Calculated properties

HSE06 with spin-orbit coupling where it matters, over all directions predicts that TmGaF6 (space group Fm-3m) (remark: without spin-orbit coupling) has a conduction-band effective mass of 0.57 m_e.
Boltzmann equation in the hybrid HSE06 predicts that K3Ba4AgZr4Nb4O24 (space group P-43m, #215) (temperature: 300) has an average κL at 300 K (HSE06, BTE) of 4.05 W m-1 K-1, a lattice thermal conductivity along the least conductive direction at 300 K (BTE, HSE06) of 4.05 W m-1 K-1, a max/min LTC anisotropy at 300 K (DFT-HSE06 + BTE) of 1.00 and a mean relative phonon linewidth at 300 K (BTE, HSE06) of 3.53 %.
r2SCAN+U predicts that Cu3Ta7O19 (space group P-1, #2) has a formation energy from the elements of -2.8 eV atom⁻¹.
PBEsol with the coupling to phonons gives CoNi3P8 (space group R-3, #148) a Sommerfeld constant γ of 11.13 mJ/(mol K²).
r2SCAN+rVV10 gives Tl3GeTe3 (space group R-3, #148) (temperature: 300) a c-axis κ_lat at 300 K from first-principles Boltzmann transport (r²SCAN) of 0.27 W m-1 K-1.
DFT (r2SCAN) gives Ruddlesden–Popper Sr3Ti2O7 (space group I4/mmm) a low-frequency dielectric constant of 131. Measurements on it find a static permittivity of 57.9 (Ruddlesden-Popper n=2, ceramic, 300 K, dielectric measurement).
Boltzmann equation in r2SCAN gives HfO2 (space group Pmn21) (temperature: 300, grain: 20) a direction-averaged lattice contribution to the thermal conductivity at 300 K from Boltzmann transport theory at the r2SCAN level of 13.14 W m-1 K-1, a r2SCAN BTE phonon thermal conductivity κph in the direction of poorest heat conduction at 300 K of 10.29 W m-1 K-1, a max/min LTC anisotropy at 300 K (DFT-r2SCAN + BTE) of 1.43, a ⟨Γ/ω⟩ (phonon BTE, r2SCAN, 300 K) of 2.00 %, a fraction of the phonon thermal conductivity carried by interband tunneling at 300 K (r2SCAN BTE) of 2.00 % and a r2SCAN orientationally averaged lattice thermal conductivity κ_lat for 20 nm grains at 300 K of 5.1 W m-1 K-1. In the lab, HfO2 (phase not stated) shows a thermal conductivity of 1.14 W/(m K) (298 to 698 K).
DFT (r2SCAN) gives Mg2SnGeP4 (space group I-4) a largest principal value of the r2SCAN BTE lattice thermal conductivity tensor at 300 K of 19.37 W m-1 K-1.
r2SCAN+U gives ZnMn3O4 (space group I-42m, #121) a mass density of 4.74 g cm⁻³ and an energy above the convex hull of competing phases of 17 meV atom⁻¹.
Boltzmann equation in r2SCAN predicts that ZnGa12O19 (space group R-3, #148) (temperature: 300) has a direction-averaged lattice contribution to the thermal conductivity at 300 K from Boltzmann transport theory at the r2SCAN level of 7.02 W m-1 K-1, a lattice thermal conductivity along the least conductive direction at 300 K (r2SCAN) of 6.90 W m-1 K-1, a max/min LTC anisotropy at 300 K (DFT-r2SCAN + BTE) of 1.06, a ⟨Γ/ω⟩ (phonon BTE, r2SCAN, 300 K) of 1.78 % and a fraction of the phonon thermal conductivity carried by interband tunneling at 300 K (r2SCAN BTE) of 10.03 %.
r2SCAN+rVV10 predicts that Zr(SeO3)2 (space group P21) has a formation energy from the elements of -1.8 eV atom⁻¹. When Zr(SeO3)2 (phase not stated) is measured, the formation enthalpy is -1609.5 kJ/mol (298.15 K, HF solution calorimetry).
DFT (r2SCAN) gives MgAlRhO4 (space group Imma, #74) a computed E_gap of 1.3 eV.
r2SCAN+rVV10 predicts that Sr2Ag4Nb3O10 (space group P-42m, #111) has a volume of 15 Å³ per atom.
DFT (r2SCAN) gives HfMnNi4Ga2 (space group R-3m, #166) a max. atomic moment of 3.68 Bohr magnetons, a μ_0M_s of 0.50 T, an absolute spin polarisation at the Fermi level of 12 % and a min(E_non-FM) − EFM of 4 meV per magnetic atom.
r2SCAN+rVV10 predicts that Sr2LaY2Se4I2 (space group P3m1, #156) has a total magnetic moment per atom of 0.0 μB/atom.
r2SCAN+rVV10 gives Ca2Y3Te4F2 (space group P-3m1, #164) a total magnetic moment per atom of 0.0 μB/atom.